Simulation summary

Na4IrO4 (I4/m), at 10 GPa
functional: PBEsol
a: 6.792 Å
cell length c: 4.503 Å
D_calc: 5.566 g/cc
mean distance to the closest neighbouring atom: 2.048 Å
minimum distance from Na to its nearest neighbors: 2.237 Å
longest Na–X distance (X = first-shell neighbor): 2.289 Å
experimental value: Na4IrO4 (tetragonal, I4/m) at ambient pressure: a = 7.184, c = 4.725 Å (300 K, powder XRD)